NiAl12 in #204, neutral Al on the Ni site (Al_Ni), Ni-rich case, periodic cell with 52 atoms by DFT-PBEsol => defect formation energy 1.60 eV
Be2CdZn2Se5 in R3m, neutral Cd vacancy, 40-atom cell, from the pure elements by r²SCAN+D4+SOC (remark: doubtful: it includes the strain energy of another functional's geometry) => defect formation energy 2.65 eV
HfV6Ga6 in #71 by DFT-r2SCAN => cell length a 5.100 angstrom, b 8.782 angstrom, c-axis length 8.868 angstrom
CuFeCoSnGe in #51 by PET-OMat-S (machine-learned potential) => formation energy from the elements -0.04 eV atom⁻¹
Bi12SnO20 in I23, S substituting for O (3-fold site), 1 in 20 by DSH => calculated largest gap near E_F 3.682 eV, calculated energy of the lowest unoccupied state relative to the highest occupied state 3.682 eV; vs experiment: undoped Bi12SnO20 (I23): band gap 2.86 eV (powder, 295 K, diffuse reflectance)
CdS (cadmium sulfide) in #8, S-site As (As_S) (site 4 of 6), 1/24 substitution by DFT-PBEsol => ΔE_sub 2.32 eV
InGa5Te4S2 in #8 by PBEsol+D3 => calculated largest gap near E_F 0.983 eV, calculated energy of the lowest unoccupied state relative to the highest occupied state 0.983 eV
geikielite (MgTiO3) in R-3, Cd substituting for Ti, 12.5% Cd by DFT-r2SCAN => net spin magnetic moment per cell 2 Bohr magnetons, maximum local spin moment 0.367 Bohr magnetons
BaSrCdPBi in #36, (110) face, d_slab = 13.3 Å by HISS => calculated direct band gap 1.091 eV
NaPd3Ge2 in #74, Pd-site Au (Au_Pd) (site 2 of 2), 1/18 substitution by r²SCAN+SOC => near-Fermi-level density of states (DOS, window half-width ≈ 0.4 eV) 0.233 states/eV per atom
Sr2CaI6, I-site S (S_I) (next to 2 Ca and 1 Sr) in a sheet, 1/18 substitution by DFT-HSE06 => calculated largest gap near E_F 2.891 eV, calculated energy of the lowest unoccupied state relative to the highest occupied state 2.147 eV, net spin magnetic moment per cell 1 Bohr magnetons, maximum local spin moment 0.618 Bohr magnetons
CoNi4Cu3 in #10, neutral Ni on the Co site (Ni_Co), supercell size: 32 atoms by DFT-PBEsol => mean outward relaxation of the nearest neighbours around the defect 0.004 angstrom, maximum host-atom displacement Δr_max 0.031 angstrom
Y3Ni2Zn in #123, neutral missing Ni atom (v_Ni), relative to the pure elements, supercell of 24 atoms by DFT-HSE06 (remark: doubtful: it includes the strain energy of another functional's geometry) => defect formation energy 1.16 eV
Pt2Ni8Ga in #12, (001) face, d_slab = 10.9 Å by DFT-r2SCAN => net spin moment 0.56 μB per atom
Ge3C2 in Imm2, neutral Ge vacancy (next to 2 C), 30-atom cell, Ge-rich by DFT (LDA) (remark: doubtful: it includes the strain energy of another functional's geometry) => defect formation energy 1.01 eV
SiN2 in #205, Si-site Zn (Zn_Si), 1/16 substitution by DFT-r2SCAN => net spin magnetic moment per cell 2 Bohr magnetons, maximum local spin moment 0.212 Bohr magnetons